orthorhombic TaLaN<sub>2</sub>O [#69], under uniaxial strain of -3% in the [100] direction
functional: DFT (PBEsol)
directionally averaged hole effective mass (harmonic mean): 0.295 mₑ
ΔE vs. the undeformed cell: 13.81 meV atom⁻¹
uniaxial stress (+ tensile, − compressive): -11.47 GPa

hexagonal BiPd<sub>2</sub>Te [#187], +2.4% strain along [1-100], no Poisson relaxation
functional: HSE06 hybrid DFT
density of states within about 0.2 eV of the Fermi energy: 0.389 states/eV per atom
avg. Fermi velocity v<sub>F</sub>: 6.461 10⁵ m/s
ΔE vs. the undeformed cell: 4.946 meV atom⁻¹
uniaxial stress (+ tensile, − compressive): 3.040 GPa

tetragonal Pb<sub>2</sub>La<sub>4</sub>O [#139]
functional: MACE-MPA-0 (machine-learned potential)
volume per atom: 30 Å³/atom

tetragonal Pt<sub>2</sub>CaGeSi [#129]
functional: rVV10
density of states within about 0.2 eV of the Fermi energy: 0.504 states/eV per atom

monoclinic C<sub>2</sub>H<sub>12</sub>Ga<sub>2</sub>N<sub>2</sub> [#14]
functional: r²SCAN+D4
volume per atom: 9 Å³/atom

HgZn6Se7 [R3m]
functional: DFT (PBEsol)
calculated minimum direct energy gap: 0.304 eV

TaMn2Ga [Fm-3m]
functional: BEEF-vdW
ΔH<sub>f</sub>: -0.2 eV atom⁻¹

tetragonal PtNiPd<sub>2</sub>Ge<sub>2</sub> [#115]
functional: HSE06 hybrid DFT
density of states within about 0.2 eV of the Fermi energy: 0.132 states/eV per atom

trigonal Pt<sub>4</sub>TiSSe<sub>9</sub> [#156]
functional: r²SCAN+rVV10
ΔH<sub>f</sub>: -0.6 eV atom⁻¹

triclinic C<sub>5</sub>H<sub>6</sub>N<sub>2</sub>O<sub>5</sub> [#2]
functional: rVV10
volume per atom: 9 Å³/atom
experiment: volume 9.51 Å³/atom (298 K, diffraction)

monoclinic PNO<sub>2</sub>F<sub>6</sub> [#12]
functional: HSE06+D3(BJ)
calculated minimum direct energy gap: 5.673 eV

hexagonal Zn<sub>4</sub>Mg<sub>3</sub>Si<sub>2</sub> [#189]
functional: HSE06 hybrid DFT
volume per atom: 17 Å³/atom

trigonal Hg<sub>2</sub>SnSTe<sub>2</sub> [#156]
functional: r2SCAN meta-GGA
density of states within about 0.2 eV of the Fermi energy: 0.070 states/eV per atom
G<sub>VRH</sub>: 11.85 GPa
VRH Young's modulus: 31.86 GPa
elastic constant C<sub>11</sub>: 63.94 GPa
elastic constant C<sub>12</sub>: 42.75 GPa
elastic constant C<sub>13</sub>: 15.66 GPa

hexagonal Ti<sub>2</sub>Se<sub>3</sub>Te [#187]
functional: SCAN+rVV10
density of states within about 0.4 eV of the Fermi energy: 0.559 states/eV per atom

trigonal Ga<sub>2</sub>TeSe [#156]
functional: r²SCAN+D3(BJ)
volume per atom: 27 Å³/atom

orthorhombic FeCeGe<sub>2</sub> [#63]
functional: HISS
remark: doubtful: the average over energy may be far from the value at the Fermi level itself, and can even change the other way
density of states within about 0.2 eV of the Fermi energy: 0.648 states/eV per atom